Calculated properties

Q: What does PBE+SOC give for CsCl-type MgAg (uniaxial [110] strain of +3%) (remark: without LO-TO splitting)?
A: The top optical phonon is 207 cm-1.

Q: What does PBEsol give for NbN (space group P63/mmc) (on the lattice of HfN) (remark: without LO-TO splitting)?
A: The top optical phonon is 608 cm-1.

Task: estimate the PBE result for ordered Cd0.5Hg0.5Se (space group Pmn21) (remark: without LO-TO splitting).
Answer: top optical phonon 172 cm-1

Q: What does PBE give for Ag1 In1 O1 (space group Cmme) (remark: without LO-TO splitting)?
A: The top optical phonon is 453 cm-1.

Q: What does MACE-MPA-0 (machine-learned potential) give for CsTiOSe (space group Pmm2) (remark: doubtful: it relaxed to a cell whose proportions differ from the given one's by over 8%; without LO-TO splitting)?
A: The top optical phonon is 347 cm-1.

Experimentally, unstrained F3 Lu1 (Pnma) has a highest zone-centre phonon of 528 cm⁻¹ (295 K, polarized Raman).
Q: What does PBE give for F3 Lu1 (space group P-3m1) (uniaxial [0001] strain of -3.6%) (remark: without LO-TO splitting)?
A: The top optical phonon is 538 cm-1.

When GeO2 (P42/mnm) is measured, the highest zone-centre phonon is 873 cm⁻¹ (rutile-type, 300 K, micro-Raman spectroscopy).
Q: What does PBE give for rutile GeO2 (Pnnm starting model) (remark: without LO-TO splitting)?
A: The top optical phonon is 786 cm-1.

Task: estimate the MACE-MPA-0 (machine-learned potential) result for B1 N2 Sc1 (space group P3m1) (remark: without LO-TO splitting).
Answer: top optical phonon 959 cm-1

Experiment gives unstrained Al1 As1 (zinc blende, F-43m) a highest zone-centre phonon of 363 cm⁻¹ (Raman).
Task: estimate the PBEsol result for Al1 As1 (uniaxial [111] strain of -3%) (remark: without LO-TO splitting).
Answer: top optical phonon 365 cm-1

Q: What does PBE give for a two-dimensional structure of Se2 V1 (lattice fixed to that of VS2) (remark: without LO-TO splitting)?
A: The top optical phonon is 385 cm-1.

Task: estimate the MACE-MPA-0 (machine-learned potential) result for As1 O3 Pb1 (space group Fm-3m) (remark: without LO-TO splitting).
Answer: top optical phonon 504 cm-1

Task: estimate the PBEsol result for O6 Sr2 Ti1 Zr1 (space group P4/mmm) (remark: without LO-TO splitting).
Answer: top optical phonon 816 cm-1

Q: What does PBE give for Ag1 Na1 O1 (space group I4/mmm) (uniaxial [001] strain of -1%) (remark: without LO-TO splitting)?
A: The top optical phonon is 481 cm-1.

Q: What does MACE-MPA-0 (machine-learned potential) give for Cu2 Mn1 Pt1 S4 (space group I-42m) (remark: without LO-TO splitting)?
A: The top optical phonon is 295 cm-1.

Q: What does PBE give for Cu2 O2 Sr1 (space group I41/amd) (remark: without LO-TO splitting)?
A: The top optical phonon is 579 cm-1.

Q: What does CHGNet 0.3.0 (machine-learned potential) give for Mo1 O12 Te3 (space group Pmm2) (remark: without LO-TO splitting)?
A: The top optical phonon is 879 cm-1.

Q: What does PET-OMat-S+D3(BJ) (machine-learned potential) give for matlockite-type BiOCl (under an applied pressure of 2 GPa) (remark: without LO-TO splitting)?
A: The top optical phonon is 489 cm-1.

Task: estimate the MACE-MPA-0 (machine-learned potential) result for Ge1 Ni1 Re1 (space group F-43m) (remark: without LO-TO splitting).
Answer: top optical phonon 194 cm-1

Q: What does r2SCAN give for Br3 Ca1 Cs1 (space group P63/mmc) (remark: without LO-TO splitting)?
A: The top optical phonon is 282 cm-1.

Q: What does SevenNet-l3i5 (machine-learned potential) give for Al1 Bi1 O6 Sc2 (space group P-6m2) (remark: without LO-TO splitting)?
A: The top optical phonon is 824 cm-1.

Q: What does PET-MAD-S 1.6 (machine-learned potential) give for Cu2 Ga1 In1 O4 (space group P2/m) (uniaxial [100] strain of -2%) (remark: without LO-TO splitting)?
A: The top optical phonon is 690 cm-1.

Task: estimate the PET-OMAD-S (machine-learned potential) result for Al1 Ba1 Ge1 (space group P-6m2) ((0001) in-plane biaxial strain of +2.25%, no out-of-plane cell relaxation) (remark: without LO-TO splitting).
Answer: top optical phonon 304 cm-1

Q: What does PET-OMat-S (machine-learned potential) give for Ge3 Ni2 (space group P-3m1) (remark: without LO-TO splitting)?
A: The top optical phonon is 221 cm-1.

Q: What does MACE-MPA-0 (machine-learned potential) give for ordered In0.5Al0.5N (space group P3m1) (uniaxial [0001] strain of +1.5%) (remark: without LO-TO splitting)?
A: The top optical phonon is 690 cm-1.